β-K2Te2 (P63/mmc): calculated and measured properties

Volume. Calculations give 40.6 Å³/atom with r²SCAN+rVV10. Measurements give 42.70 Å³/atom (diffraction).